DFT results

Ba2Zn2SiGe (P-6m2) by r2SCAN+SOC => density of states N(E) averaged over approximately EF ± 0.2 eV 0.212 states/eV per atom
SnSi6C (P-42m) by GGA-PBEsol => ΔEf 0.29 eV/atom
Sn3InO (Pm-3m), +2% biaxial strain in the (001) plane, other dimensions held by GGA-PBEsol => density of states N(E) averaged over approximately EF ± 0.2 eV 0.389 states/eV per atom, total energy per atom referenced to zero strain 7.891 meV per atom, avg. in-plane stress (+ = tension) 2.705 GPa
GeCO2Cl (C2/m), on the lattice of PbCO2Cl by r²SCAN => static dielectric constant 6.6
TaPt2Ag (I4/mmm), on the lattice of HfPt2Ag by r²SCAN (remark: without LO-TO splitting) => maximum zone-center phonon frequency (no LO-TO splitting) 171 cm^-1
AuCu2AsTe4 (I-42m) by r2SCAN+SOC => calculated band-gap energy 0.00 eV
delafossite CuInO2, -0.5% uniaxial strain along [0001] by r²SCAN => total energy per atom referenced to zero strain 0.304 meV per atom, axial stress under uniaxial loading (tensile positive) -1.399 GPa
In2Ga3P2Bi3 (R3m) by GGA-PBEsol => ΔEf 0.01 eV/atom
YVN2 (P6_3/mmc) by HSE06 (remark: doubtful: the gap is so narrow that the bands may be inverted) => hole effective mass mh* harmonically averaged over directions 0.254 m0
Na2TlPSe4 (I-42m), at 2 GPa by HSE12s => calculated minimum direct band gap 2.814 eV
RuNiCuGa (F-43m) by r²SCAN => density of states N(E) averaged over approximately EF ± 0.2 eV 0.962 states/eV per atom, ⟨vF⟩ 3.059 10⁵ m/s, direction-averaged Drude plasma frequency 5.054 eV, (ρλ)_avg over directions 7.050 10⁻¹⁶ Ω m²
GaNbO4 (F-43m) by GGA-PBEsol => cell volume per atom 24.9 A^3/atom; vs measured: GaNbO4 (C2): volume = 12.59 Å³/atom (diffraction)
Mg2HgZn3Se6 (P3m1) by GGA-PBEsol => Debye temperature from elastic wave velocities 223.3 K
InGa4P3As2 (Imm2) by GFN1-xTB (tight binding) => compression modulus 67 GPa
AgAlSeS (Cc) by rev-vdW-DF2 => hole effective mass mh* harmonically averaged over directions 0.492 m0
Sc2S3 (Pnma) by r²SCAN => cell volume per atom 18.6 A^3/atom
Sc2CdO4 (R3m) by r2SCAN-L => CBM effective mass 0.50 m0
Zr6CB5 (P4/mmm), on the lattice of Zr6CN5 by HISS => calculated band-gap energy 0.00 eV
Mg2Sb2O7 (C2/m) by HSE06 => lowest optical phonon frequency at Γ (imaginary shown as negative) 77.21 cm^-1
Hg3ZnSe4 (R3m) by GGA-PBEsol => cell volume per atom 27.2 A^3/atom
Ta2AsP (Imm2) by r²SCAN (remark: doubtful) => resistivity ρ at 300 K 22.5 μΩ cm
Sr2CuO3 (Immm), -2% biaxial strain in the (010) plane by HSE06 => lowest optical phonon frequency at Γ (imaginary shown as negative) 121.6 cm^-1
CdMgSSe (R3m) by GGA-PBEsol (remark: without LO-TO splitting) => maximum zone-center phonon frequency (no LO-TO splitting) 357 cm^-1
TiRhSn (P6_3/mmc) by GGA-PBEsol => calculated band-gap energy 0.00 eV